{"formula": "rhombohedral Ag₄Co₃IrTe₈", "sg": "R-3m, no. 166", "case": "-3% biaxial strain parallel to (0001)", "xc": "PBEsol", "volume per atom [Å³ per atom]": 23.6}
{"formula": "monoclinic ordered Cs₀.₄Na₀.₂Li₀.₄Br", "sg": "C2/m, no. 12", "xc": "r2SCAN", "computed Eg [eV]": 5.16}
{"formula": "tetragonal CO₂", "sg": "P4₂/mnm, no. 136", "xc": "optPBE-vdW", "G_VRH [GPa]": 3.46, "Hill Young's modulus EH [GPa]": 9.27, "elastic constant C11 [GPa]": 10.22, "elastic constant C12 [GPa]": 9.40, "elastic constant C13 [GPa]": 8.49, "measured": "CO2 (solid, Pa-3): Young's modulus 13.12 GPa (80 K)"}
{"formula": "orthorhombic CoNi₃Si₈", "sg": "Cmmm, no. 65", "xc": "GFN1-xTB (tight binding)", "volume per atom [Å³ per atom]": 14.5}
{"formula": "cubic Laves phase LaIr₂", "xc": "PBEsol+D3(BJ)", "volume per atom [Å³ per atom]": 18.0, "measured": "volume 18.92 Å³/atom (diffraction)"}
{"formula": "PdS", "sg": "P63/mmc", "case": "+1% biaxial strain in the (0001) plane", "xc": "r2SCAN", "remark": "without LO-TO splitting", "highest-frequency Γ mode without LO–TO splitting [1/cm]": 212, "measured": "unstrained PdS (tetragonal PdS, P42/m): highest zone-centre phonon 400.1 cm⁻¹ (ceramic, 10 K, Raman scattering)"}
{"formula": "monoclinic BeHgZn₃Se₅", "sg": "C2, no. 5", "case": "C2 atomic arrangement with 50% mixed pairs", "xc": "HSE06", "volume per atom [Å³ per atom]": 22.9}
{"formula": "monoclinic ordered Mg₀.₅Zn₀.₂₅Cd₀.₂₅Se₀.₂₅Te₀.₇₅", "sg": "Pm, no. 6", "xc": "MACE-MPA-0 (machine-learned potential)", "remark": "without LO-TO splitting", "highest-frequency Γ mode without LO–TO splitting [1/cm]": 247}
{"formula": "orthorhombic Ag₇Cd", "sg": "Fmmm, no. 69", "case": "keeping the Ag₇In lattice", "xc": "r2SCAN", "average distance from each atom to its closest neighbor [Å]": 2.913, "mean distance d_avg of the 12 nearest atoms from the Cd site [Å]": 2.937}
{"formula": "tetragonal Ta₇Si", "sg": "I4/mmm, no. 139", "xc": "r2SCAN", "ΔEf [eV atom⁻¹]": -0.05}
{"formula": "hexagonal LaGe₄C₄", "sg": "P-6m2, no. 187", "xc": "HSE06", "density of states within about 0.2 eV of the Fermi energy [states/eV per atom]": 0.301}
{"formula": "orthorhombic V₅Re₆Si", "sg": "Cmmm, no. 65", "xc": "MACE-MPA-0 (machine-learned potential)", "ΔEf [eV atom⁻¹]": -0.33}